Calculated properties

Calculations on AuCd24Hg7Te32 [P-42m, no. 111] with r2SCAN+rVV10 yield a net magnetization of 0.00 μ_B/atom. With GGA-PBEsol, we obtain for a (100)-oriented surface of Rh4NaAs12 [Im-3, no. 204] a surface energy of 0.96 J/m². With r2SCAN meta-GGA, we obtain for a (01-12)-oriented surface of anti-CdI2-type Ti2O a vacuum work function of 3.59 eV. Calculations on GaCuSiSe4 [I-4, no. 82] with HSE06 hybrid DFT yield a computed band gap of 2.59 eV. Calculations on a neutral Zn-site vacancy in HfZn2O4 [P4_122, no. 91] with r2SCAN meta-GGA yield a vacancy-induced change in total magnetic moment of 1.94 μB. With r2SCAN meta-GGA, we obtain for ThLaN2 [R-3m, no. 166] a bulk modulus B_0 of 155 GPa. With HSE06 hybrid DFT, we obtain for MoKN2 [I-42d, no. 122] a computed band gap of 0.00 eV. With the study of doping limits (r2SCAN, against HSE06's band edges), we obtain for Mg3TeO6 [R-3, no. 148] an n-type Fermi-level limit below E_C of 0.549 eV and a Fermi-level limit for hole doping, measured upward from the top of the valence band of 1.10 eV. With HSE06 hybrid DFT, we obtain for BaCaAl4O8 [Imm2] a cell volume per atom of 13.2 Å^3/atom. With r2SCAN+rVV10, we obtain for Ag2InAlTe2Se2 [C2] a net magnetization of 0.00 μ_B/atom. With r2SCAN+rVV10, we obtain for Ta4Ru [I4/m] a cell volume per atom of 16.9 Å^3/atom. With r2SCAN+rVV10, we obtain for GaWTi2 [P4/mmm, no. 123] a modulus of rigidity (G) of 80 GPa and a Young's modulus of elasticity of 207 GPa. Calculations on Ga2Au4Na [P2_1/c, no. 14] with r2SCAN meta-GGA yield a cell volume per atom of 18.3 Å^3/atom. As measured, it has a volume of 18.04 Å³/atom (293 K, diffraction). With r2SCAN meta-GGA, we obtain for the (131) surface of post-perovskite MgGeO3 [Cmcm] a surface energy of 1.24 J/m². With HSE06 hybrid DFT, we obtain for InZn3CuS5 [C222_1, no. 20] an E_f of -0.84 eV atom⁻¹. With r2SCAN meta-GGA, we obtain for Sc30C40Cl [C2] (no spin) a mass density of 3.53 g/cm³, a cohesion energy of 6.48 eV atom⁻¹ and a density of states at the Fermi energy of 0.226 per eV per atom.